First-principles data

tin diselenide in Fdd2, #43; DFT-PBEsol; cell volume per atom 30 Å³ per atom; vs measured: SnSe2 (P-3m1): volume 25.64 Å³/atom (diffraction)